| crystal | space group | system | theory | remark | result | measured |
|---|---|---|---|---|---|---|
| monoclinic Y3Al5N8 | Cm | - | PET-OMat-S (machine-learned potential) | - | compression modulus 143 GPa | - |
| cubic RbGeBr3 | Pm-3m | - | PBE | - | atomic volume 34 A^3/atom | RbGeBr3 (Pna21): volume = 34.80 Å³/atom (diffraction) |
| trigonal TiWS3Te | P3m1 | - | LDA | doubtful: it includes the strain energy of another functional's geometry | E_form -1.0 eV atom⁻¹ | - |
| trigonal ordered Ga0.5Al0.5P | P3m1 | under 2 GPa pressure | r2SCAN | - | atomic volume 20 A^3/atom | - |
| cubic CsPbBr3 | - | - | r2SCAN | - | CBM effective mass 0.23 m_e | - |
| cubic Sr | Fm-3m | - | AM05 | doubtful: differences from other cells or methods may come from unequal k-meshes, smearings or other settings | compression modulus 12 GPa | bulk modulus = 12 GPa (fcc) |
| trigonal Rb2PdC2 | P-3m1 | - | r2SCAN | - | calculated E_g (direct) 1.685 eV | smallest direct gap = 2.77 eV (powder, diffuse reflectance) |
| orthorhombic Ag5CuSn2 | Pmm2 | - | r2SCAN | - | average DOS within approximately ±0.2 eV of the Fermi level 0.260 states/eV per atom | - |
| Zr2Ti3N5 | R-3m | - | AM05 | - | average DOS within approximately ±0.2 eV of the Fermi level 0.386 states/eV per atom | - |
| wurtzite MgO | P6_3mc | under biaxial strain of -1.5% in the (11-20) plane | SCAN | - | strain energy per atom 2.704 meV/atom; mean in-plane stress σ_∥ (positive = tensile) -2.141 GPa | - |
| trigonal ordered Sc0.5Al0.5N | P3m1 | - | PBEsol | - | atomic volume 12 A^3/atom | - |
| In2AlP2As | P3m1 | - | WC | - | calculated E_g (direct) 0.398 eV | - |
| orthorhombic In2GaP2As | Imm2 | - | r2SCAN | - | E_form -0.4 eV atom⁻¹ | - |
| tetragonal GdCuAs2 | P4/nmm | - | PBE | - | lattice parameter a 3.935 angstrom; c-axis lattice parameter 9.946 angstrom; theoretical density 7.991 g/cm3; average distance from each atom to its closest neighbor 2.695 angstrom | a = 3.917 Å (powder X-ray diffraction) |
| trigonal ordered GaSe0.5S0.5 | P3m1 | under 4.5 GPa pressure | rev-vdW-DF2 | - | CBM effective mass 0.34 m_e | - |
| monoclinic ordered TiSi0.75Ge0.25 | P2/m | under biaxial strain of +1% in the (001) plane | LDA | - | average DOS within approximately ±0.2 eV of the Fermi level 0.546 states/eV per atom | - |
| AgBaLaTeO6 | F-43m | - | r2SCAN | - | calculated E_g (direct) 0.822 eV | - |
| orthorhombic ordered Hf0.75Zr0.25O2 | Amm2 | - | PBEsol | - | atomic volume 11 A^3/atom | - |
| GdRuB4 | Pbam | - | PBE+U | - | lattice parameter a 5.991 angstrom; b-axis lattice constant 11.60 angstrom; c-axis lattice parameter 3.579 angstrom | - |
| tetragonal BiTaO4 | I4_1/a | - | PBE | - | E_form -2.2 eV atom⁻¹ | - |
| tetragonal ordered Fe3Ge0.5Si0.5 | P4/mmm | under biaxial strain of +2% in the (001) plane | PBEsol | - | average DOS within approximately ±0.2 eV of the Fermi level 0.833 states/eV per atom; DOS spin polarization near E_F -60.27 %; maximum local spin moment 2.241 Bohr magnetons; strain energy per atom 2.674 meV/atom; mean in-plane stress σ_∥ (positive = tensile) 1.410 GPa | - |
| orthorhombic MoCoNiSi6 | Imm2 | - | PET-OMat-S (machine-learned potential) | - | E_form -0.2 eV atom⁻¹ | - |
| Li2NbBiO6 | R3 | +2.4% biaxial strain in the (0001) plane | HSE06@PBE | - | calculated E_g 2.6 eV | - |
| orthorhombic ordered In0.5Ga0.5P0.25Sb0.75 | Amm2 | under biaxial strain of +1.6% in the (001) plane | PET-OMat-S (machine-learned potential) | - | strain energy per atom 3.080 meV/atom; mean in-plane stress σ_∥ (positive = tensile) 0.995 GPa | - |
| TaN | P63/mmc | - | PBE | doubtful | avg. Fermi velocity v_F 4.106 10⁵ m/s | - |
| trigonal ordered K1.5Li0.5CrO4 | P-3m1 | - | PBE | doubtful | harmonic average of the effective mass of holes over crystal directions 2.707 m_e | - |
| δ-AuSn | P63/mmc | at 4 GPa | PBE | - | atomic volume 23 A^3/atom | AuSn (P63/mmc) at ambient pressure: volume = 22.35 Å³/atom (diffraction) |
| monoclinic ordered Sc0.5In0.25Ga0.25N | P2/m | - | PBEsol | without LO-TO splitting | ω_max(Γ) 648 1/cm | - |
| γ-MgH2 | Pbcn | under biaxial strain of +2% in the (001) plane | HSE06 | - | calculated E_g 4.8 eV | - |
| cubic Lu4NiCd | F-43m | - | r2SCAN | doubtful: it includes the strain energy of another functional's geometry | E_form -0.3 eV atom⁻¹ | - |
| Hg4SSe3 | Cm | - | Stillinger-Weber (force field) | - | lowest ω_opt(Γ) (< 0 if imaginary) 47.09 1/cm | - |
| PtTe2 | - | atomically thin sheet | HSEsol | - | valence band maximum below the vacuum level 5.2 eV | - |